When Ag$_{3}$NbS$_{4}$ in #215 is calculated with PBE, the bulk modulus is 23 GPa.

We ran PBE on a neutral missing Ge atom in Ge$_{3}$N$_{4}$ in #220 (28-atom cell) and found that its total spin magnetic moment of the cell is 4 μ_B.

We ran PBEsol on the α-V$_{2}$O$_{5}$(010) surface in #59 (17.5 Å film) and found that its EA is 5.63 eV. Measurements on V2O5 (Pmmn) find an electron affinity of 6.46 eV.

We ran HSE06+D4 on an ultrathin sheet of LiOH in #129 (4 layers) and found that its calculated lowest direct bandgap is 5.328 eV.

We ran PBE on ordered LiTa$_{0.5}$Nb$_{0.5}$O$_{3}$ in #148 (remark: doubtful: the cell and its end members may not have kept one structure) and found that its enthalpy of mixing ΔH$_{mix}$ from the R$\bar{3}$c end members LiNbO$_{3}$ and LiTaO$_{3}$ is -1.563 meV atom⁻¹.

When an ultrathin sheet of ordered W$_{0.5}$Mo$_{0.5}$SSe in #8 (1 layer) is calculated with LDA, the E$_{vac}$ − E$_{VBM}$ is 5.75 eV.

When a neutral Li-on-Co antisite in LiAlCo4Se8 in F-43m (28-atom cell, from the pure elements) is calculated with r2SCAN, the formation enthalpy is 0.16 eV.

When CsCl-type RuAl is calculated with PBEsol, the volume is 13.2 Å³/atom. Experimentally, RuAl (Pm-3m) has a volume of 13.39 Å³/atom (diffraction).

We ran PBEsol on a (100)-oriented film of NiCu (about 8 Å thick ({111} on the underlying cubic axes), with Pd for the outermost Cu) and found that its spin polarisation of the electronic states near the Fermi level is -63.92 %.

When a substitutional P atom in C in #69 (1 in 48) is calculated with rVV10 (remark: doubtful: the moment doesn't fit the electron count, so bands are partly filled on this k-mesh), the total spin magnetic moment of the cell is 0.556 μ_B and the largest atomic spin magnetic moment is 0.035 μ_B.

When Co$_{2}$Os in #15 is calculated with PET-OMat-S (machine-learned potential), the volume is 11.7 Å³/atom.

When the MnZnTe$_{2}$(11$\bar{2}$0) surface in #160 (8.7 Å film) is calculated with PBE (remark: not the ground state), the E$_{vac}$ − E$_{VBM}$ is 4.67 eV.

We ran PBEsol on ordered In$_{0.4}$Ga$_{0.6}$P$_{0.2}$As$_{0.8}$ in #119 and found that its bulk modulus is 65 GPa.

We ran r2SCAN on the NbW(010) surface in #65 (4.5 Å film) and found that its workfunction is 4.62 eV.

We ran r2SCAN+D3(BJ)-ATM on ordered Sn$_{0.5}$Ge$_{0.25}$Si$_{0.25}$O$_{2}$ in #5 (remark: doubtful: it includes the strain energy of another functional's geometry) and found that its heat of formation is -1.92 eV/atom.

We ran LAK on Mg$_{2}$CuAuSn$_{2}$ in #115 and found that its density of states within about 0.4 eV of the Fermi energy is 0.321 states/eV per atom.

We ran r2SCAN+D3(BJ) on HfCl$_{4}$ in #13 and found that its electron effective mass m* is 2.52 m_0.

When the CaPd$_{2}$As$_{2}$(100) surface in #139 (4.3 Å film) is calculated with r2SCAN (remark: doubtful: it includes the strain energy of another functional's geometry), the surface formation energy is 0.80 J/m².

We ran LDA on a neutral Al-on-Sc antisite (site 1 of 2) in ordered Sc$_{0.6}$Al$_{0.4}$N in #12 (30-atom cell) and found that its calculated largest energy gap near the Fermi level is 0.731 eV and its calculated energy gap between occupied and unoccupied states is 0.731 eV.

When the neutral H interstitial in GaAl$_{2}$N$_{3}$ in #3 (24-atom cell, from the pure elements) is calculated with r2SCAN, the formation enthalpy is 3.68 eV.

When a (110) film of CoSi2 (about 8 Å thick, with Cu for the outermost Si) is calculated with PBE, the density of states within about 0.2 eV of the Fermi energy is 0.732 states/eV per atom, the spin polarisation of the electronic states near the Fermi level is -8.69 % and the largest atomic spin magnetic moment is 0.388 μ_B.

When the (110) surface of TiNbRuAl2 in I4mm (4.3 Å film) is calculated with LDA, the density of states within about 0.2 eV of the Fermi energy is 0.588 states/eV per atom.

When HfMn2 in P63/mmc is calculated with PBEsol, the density of states within about 0.4 eV of the Fermi energy is 1.242 states/eV per atom, the spin polarisation of the electronic states near the Fermi level is 11.21 % and the largest atomic spin magnetic moment is 0.645 μ_B.

When the CoTe(11$\bar{2}$0) surface in #194 (7.9 Å film) is calculated with PBE, the surface formation energy is 0.54 J/m².

When GeO2 in P6422 is calculated with r2SCAN (remark: doubtful: it includes the strain energy of another functional's geometry), the heat of formation is -1.70 eV/atom. In the lab, GeO2 (phase not stated) shows a formation enthalpy of -580 kJ/mol (298 K).

We ran PW91 on the LaTi$_{2}$TaO$_{8}$(100) surface in #119 (10.6 Å film) and found that its E$_{vac}$ − E$_{VBM}$ is 6.78 eV.

When a neutral missing O atom (next to 2 Zr) in ordered PbZr$_{0.5}$Ti$_{0.5}$O$_{3}$ in #6 (30-atom cell) is calculated with B3LYP, the calculated energy gap between occupied and unoccupied states is 1.859 eV.

We ran RPBE on the TiNbO$_{4}$(010) surface in #65 (13.5 Å film) and found that its density of states within about 0.2 eV of the Fermi energy is 0.568 states/eV per atom.

We ran optB88-vdW on a neutral O vacancy (site 3 of 4) in Ba2Hf7O16 in R-3 (25-atom cell, from the pure elements) (remark: doubtful: it includes the strain energy of another functional's geometry) and found that its formation enthalpy is 6.70 eV.

When a neutral Nb-on-S antisite (next to 2 Mo and 1 W) in NbW$_{2}$MoS$_{8}$ in #25 (24-atom cell, from the pure elements) is calculated with PBE+D3(BJ), the formation enthalpy is 2.72 eV.

We ran AM05 on the (10-10) surface of NiAs-type CrSb in P63/mmc (6.7 Å film) and found that its density of states within about 0.2 eV of the Fermi energy is 0.667 states/eV per atom, its spin polarisation of the electronic states near the Fermi level is 43.53 % and its largest atomic spin magnetic moment is 3.058 μ_B.

We ran PBEsol on a neutral missing O atom (site 1 of 6) in ordered Ga$_{1.5}$Al$_{0.5}$O$_{3}$ in #8 (30-atom cell) and found that its average outward breathing displacement of the defect's nearest neighbours is -0.119 Å and its maximum displacement of a host atom from its unrelaxed position is 0.251 Å.